Calculations on AuGaSe$_2$ [P4$_2$/m] with DFT-r2SCAN yield an E$_f$ of -0.44 eV/atom.
With HISS, we obtain for the (001) Ru$_4$Ni surface [Immm] (13.1 Å thick layer) a DOS within ~0.2 eV of E$_F$ of 0.650 states/eV per atom.
Calculations on neutral hydrogen at an interstitial site (H$_{i}$) in In$_4$AsSb$_3$ [Pmm2] (32-atom supercell) with PBEsol+D3(BJ) yield a calculated HOMO-LUMO gap of 0.000 eV.
Calculations on the (100) surface of Al5AsSb4 [Imm2] (8.6 Å film) with HSE12s+SOC yield an electron affinity (EA) of 4.07 eV.
With r²SCAN+SOC, we obtain for germanium replacing silicon (GeSi) in TaCoSi [Pnma] (1 in every 8 substituted) a DOS within ~0.4 eV of E$_F$ of 0.404 states/eV per atom.
Calculations on SrCaZrPbO6 [R3, no. 146] with DFT-r2SCAN yield an ε(0) of 21.6.
Calculations on ScPtGaAl [Cmc2$_1$] with MACE-MPA-0 (machine-learned potential) yield a bulk modulus of 113 GPa.
With DFT-PBEsol, we obtain for a neutral tin vacancy defect (VSn) (next to 3 Ge and 1 Sn) in Sn$_3$GeSi$_8$ [P3m1] (48-atom supercell) (remark: doubtful) a M$_{tot}$ per cell of 0.370 Bohr magnetons and a maximum spin magnetic moment on a single atom of 0.017 Bohr magnetons.
Calculations on the (100) LaSc$_2$Al$_2$ surface [P4/mbm] (8.5 Å thick layer) with r²SCAN+D3(BJ)-ATM+SOC yield a DOS within ~0.2 eV of E$_F$ of 1.142 states/eV per atom.
Calculations on a neutral fluorine vacancy defect (VF) (site 1 of 4) in BaBr$_2$F$_8$ [I$\bar{4}$] (44-atom supercell) with DFT-PBEsol yield a M$_{tot}$ per cell of 1 Bohr magnetons and a maximum spin magnetic moment on a single atom of 0.301 Bohr magnetons.
With DFT-PBEsol, we obtain for RuFeIr$_4$ [Pmmm] a DOS within ~0.2 eV of E$_F$ of 0.999 states/eV per atom, a spin polarisation in the vicinity of the Fermi level of -1.74 %, a Hill-averaged shear modulus G$_H$ of 204.7 GPa, an E$_{VRH}$ of 509.7 GPa, a maximum spin magnetic moment on a single atom of 2.151 Bohr magnetons and a Poisson's ratio (Voigt–Reuss–Hill average) of 0.245.
Calculations on antimony replacing tellurium (SbTe) in Ra$_2$TeF$_2$ [I4/mmm] (1 in every 5 substituted) with BEEF-vdW (remark: doubtful: differences from other cells or methods may come from unequal k-meshes, smearings or other settings) yield a maximum spin magnetic moment on a single atom of 0.223 Bohr magnetons.
With DFT-PBEsol, we obtain for Y$_2$MnS$_4$ [Fd$\bar{3}$m] a maximum spin magnetic moment on a single atom of 4.220 Bohr magnetons.
As measured, Co2TmGe2 (I4/mmm) has a = 3.94, c = 10.01 Å (powder X-ray diffraction). With DFT-PBEsol, we obtain for Co2TmGe2 [I4/mmm] a lattice parameter along the a axis of 3.883 Å, a c lattice constant of 10.08 Å, a volumetric mass density of 9.442 g/cm^3, a mean NN distance of 2.446 Å and a shortest nearest-neighbor distance of 2.300 Å.
Calculations on MoCoGa [I4mm] with PBEsol+DMFT yield a highest long-lived on-site d-electron moment in the paramagnetic (PM) phase of 0.312 Bohr magnetons, a maximum instantaneous local moment of a d shell of 1.762 Bohr magnetons and a quasiparticle mass enhancement factor m*/m$_b$ of 1.510.
With DFT-PBEsol, we obtain for a (001) film of Pt$_5$Ni$_4$ (film thickness ~8 Å, {210}-oriented with respect to the parent cubic axes, Cu in place of the outermost Ni) a magnetization M of 0.25 μB/atom.
With HISS, we obtain for Yb$_2$MnS$_4$ [I4$_1$/amd] a maximum spin magnetic moment on a single atom of 4.340 Bohr magnetons.
With HSE06+D3(BJ), we obtain for a sheet of Cu$_2$VS$_4$ [P$\bar{4}$2m] (number of layers: 2) an electron work function of 6.42 eV.
With DFT-r2SCAN, we obtain for carbon replacing phosphorus (CP) in CaRhP [P2$_1$3] (1 in every 8 substituted) a substitution energy E$_{sub}$ of 2.62 eV.
With r²SCAN+D3(BJ)-ATM, we obtain for the (110) Sc$_2$InAlN$_4$ surface [P4/mmm] (11.1 Å thick layer) an ionization potential of 3.98 eV.
With HSE06+D3, we obtain for Hf$_2$SnS$_6$ [P$\bar{3}$1m] a calculated minimum direct band gap of 1.918 eV and a hole effective mass (harmonic mean over directions) of 0.858 m_e.
Calculations on Ga substituting for In (site 2 of 6) in In6Se5S [P3m1] (1 in 18) with DFT (LDA) (remark: doubtful: it includes the strain energy of another functional's geometry) yield a substitution energy E$_{sub}$ of -0.07 eV.
Calculations on a neutral strontium-on-antimony antisite defect (SrSb) in BaSrAgSb [F$\bar{4}$3m] (32-atom supercell) with DFT-r2SCAN yield a mean radial shift ⟨Δr⟩ of the defect's first neighbours (negative if inward) of 0.227 Å and a maximum displacement of a host atom from its unrelaxed position of 0.501 Å.
Calculations on the (111) vacancy-ordered double perovskite Cs$_2$TeBr$_6$ surface (18.8 Å thick layer) with DFT-r2SCAN yield an ionization potential of 6.14 eV.